crystal  space group  system  functional  remark  mean atomic volume [Å³ per atom]  experimental value
B5AlP4As2  Cm  -  DFT-PBEsol  -  13.5  -
TaNb4C2N3  P-6m2  -  DFT-PBEsol  -  10.9  -
1T-SnSe2  P-3m1  -  PBE+D3(BJ)  -  25.6  volume 25.64 Å³/atom (diffraction)
InSb  -  -0.5% axial strain in the [111] direction  PET-MAD-S 1.6 (machine-learned potential)  -  34.9  unstrained InSb (F-43m): volume 34.12 Å³/atom (diffraction)
Zr2SnBaO6  P4/mmm  -  MACE-MPA-0 (machine-learned potential)  -  15.1  -
SnSi3C4  P-43m  -1.6% axial strain in the [111] direction  DFT-PBEsol  -  11.6  -
Ta3SbO10  Pm  -  PET-OMAD-S+D3(BJ) (machine-learned potential)  -  13.7  -
t-Te  -  (0001) plane strained biaxially by -0.75%  SevenNet-l3i5+D3(BJ) (machine-learned potential)  -  32.0  unstrained Te (P3121): volume 33.99 Å³/atom (diffraction)
Sn12GdNa10  I-43m  -  PBE+U  -  31.3  -
Si3GeN4SeO  P1  (100) plane strained biaxially by +1.5%  CHGNet 0.3.0+D3(BJ) (machine-learned potential)  -  13.4  -
Fe2Zr2AsI  R3m  at 10 gigapascals  MACE-MPA-0 (machine-learned potential)  -  16.3  -
Rb5PI2  P4/mmm  -  PET-MAD-S 1.6 (machine-learned potential)  doubtful: it relaxed to a cell whose proportions differ from the given one's by over 8%  57.7  -
B2 LuAu  Pm-3m  +2% biaxial strain in the (001) plane  DFT-PBEsol  -  21.3  unstrained LuAu (Pm-3m): volume 21.35 Å³/atom (diffraction)
Al3Ga3NP5  Cm  -  MACE-MPA-0+D3(BJ) (machine-learned potential)  -  18.5  -
ScSi3  Pm-3m  -  optB86b-vdW  -  15.6  -
cubic perovskite SrFeO3  Pm-3m  spins alternating (111) planes  DFT-PBEsol  -  11.0  -
MgHfO3  P4mm  -  DFT-r2SCAN  -  13.7  -
alpha-GeTe  -  -  DFT-PBE  -  27.9  GeTe (Fm-3m): volume 26.81 Å³/atom (diffraction)
TiSi2C3  I-4m2  -  DFT-PBE  -  11.4  -
GePbCSn  P-4m2  (001) plane strained biaxially by -2.4%  PBE+D3(BJ)  -  23.5  -
eta2-CuAl  -  -  DFT-PBE  -  14.1  volume 14.03 Å³/atom (diffraction)
Sb2O3  Fdd2  -  PBEsol+D3  doubtful: it relaxed to a cell whose proportions differ from the given one's by over 8%  19.0  Sb2O3 (Fd-3m): volume 17.10 Å³/atom (diffraction)
TiZrO4  Pmn21  +1% axial strain in the [100] direction  rigid-ion Morse (force field)  -  19.4  -
YReOs2Si2  Cmmm  at 3 GPa  optB86b-vdW  -  16.2  -
CoPtNi2Al4  I4/mmm  -1% biaxial strain in the (001) plane  EAM (force field)  -  13.4  -
SnO2  P1  -  rigid-ion Morse (force field)  -  31.9  SnO2 (P42/mnm): volume 11.91 Å³/atom (diffraction)
AlGaN2  Ima2  -  PET-OMAD-S (machine-learned potential)  -  10.9  -
VBiN2Br2  Amm2  -  PBE+D3(BJ)  -  17.4  -
Mg4ScY3  Im-3m  -  DFT-PBE  -  26.5  -
TiPbO2S  Pmm2  -  DFT-PBEsol  -  15.9  -
SnGe5  C2/m  (001) plane strained biaxially by +0.5%  GFN1-xTB (tight binding)  -  25.6  -
ZrCl4  P2/c  -  DFT (LDA)  -  24.4  volume 27.82 Å³/atom (diffraction)